First-principles data

* indium gallium phosphide (InGa2P3) (space group No. 44): rev-vdW-DF2 computed min. direct gap 0.881 eV
* WSi2 (space group P4/mmm): RPBE volume per atom 16.4 Å^3/atom; vs experiment: WSi2 (I4/mmm): volume 13.48 Å³/atom (diffraction)
* InGaAlP3 (space group Cm), +1.5% biaxial strain in the (100) plane: DFT-r2SCAN computed Eg 1.77 eV
* ordered Sn0.25Ge0.75S (space group No. 6): GW (G0W0@PBE) computed Eg 1.25 eV; vs experiment: Sn0.25Ge0.75S (Pnma): band gap 1.4 eV (nanostructure, diffuse reflectance)
* ordered Cd0.5Hg0.5Te (space group No. 160), -0.5% uniaxial strain along [1-100]: DFT-PBEsol lattice parameter along the a axis 4.590 Å, lattice parameter c 45.05 Å, density 6.862 g/cm^3, average nearest-neighbor distance 2.814 Å, shortest Hg nearest-neighbour distance 2.815 Å, largest Hg–ligand distance in the first coordination shell 2.824 Å
* Bi3SbTe6, sheet, -1.2% uniaxial strain along a shortest lattice vector: DFT-PBE lattice parameter along the a axis 4.336 Å, b-axis lattice constant 7.639 Å, average nearest-neighbor distance 3.075 Å, height difference Δz between the highest and lowest atoms 7.582 Å, shortest Te nearest-neighbour distance 2.974 Å, largest Te–ligand distance in the first coordination shell 3.300 Å
* europium zinc fluoride (EuZnF4) (space group No. 63): PBE+U lattice parameter along the a axis 4.174 Å, b-axis lattice constant 15.39 Å, lattice parameter c 5.633 Å
* MoSiC2 (space group P3m1), +0.8% biaxial strain in the (10-10) plane: DFT (LDA) volume per atom 11.2 Å^3/atom